Simulation summary

## Nb₂Se, (100) film, thickness ≈ 14 Å, V substituted for the outermost Nb
HSE06 results
calculated band gap: 0.0 eV

## Ta4Nb in I4/m, (001) surface, 9.8 Å film
HISS results
work function Φ: 3.7 eV

## CsRbTlBi in Imm2
HISS results
remark: doubtful: the gap is so narrow that the bands may be inverted
conduction-band effective mass: 0.56 m0

## HfScNbB6 in P-6m2
HSE03 results
electronic density of states near the Fermi level (within about 0.4 eV): 0.098 states/eV per atom

## Mn₂CoZn, (110) film, thickness ≈ 8 Å, Mg substituted for the outermost Zn
r²SCAN results
work function Φ: 3.6 eV

## MgB₇ in Imma, B-site Sn (site 5 of 5), on 1 of 56 sublattice sites
PBEsol results
remark: doubtful: it relaxed to a cell whose proportions differ from the given one's by over 8%
calculated largest energy gap near the Fermi level: 0.943 eV
calculated HOMO-LUMO gap: 0.000 eV
experiment: undoped MgB7 (Imma): band gap = 1.9 eV (single crystal, UV-vis spectroscopy)

## GaAlBP₃ in P3m1, B-site Zn (site 1 of 2), on 1 of 6 sublattice sites
HSE06 results
calculated largest energy gap near the Fermi level: 1.473 eV
calculated HOMO-LUMO gap: 0.000 eV

## LaRhSn₅ in P4/mmm, Sn-site In (11-fold site), on 1 of 20 sublattice sites
HSE06 results
remark: doubtful: the cells may differ in a second way, such as a distortion that only some of them made, so their differences needn't come from the stated change
electronic density of states near the Fermi level (within about 0.4 eV): 0.359 states/eV per atom

## La₂PdPtGe₂N₂ in P4̄m2
TM results
remark: doubtful: it includes the strain energy of another functional's geometry
alloy formation enthalpy from the P4/nmm parent compounds LaPdGeN and LaPtGeN: -3.642 meV/atom

## CaBi₂O₄ (0 0 1) surface in C2/m, 12.2 Å thick layer
PBEsol results
IP: 5.6 eV

## MgSc₃S in Pm3̄m, Mg-site Fe, on 1 of 8 sublattice sites
SOGGA results
remark: doubtful: it includes the strain energy of another functional's geometry
ΔE_sub: 1.8 eV

## Hf₂GaN (112̄0) surface in R3m, 4.8 Å thick layer
HSE06 results
calculated band gap: 0.0 eV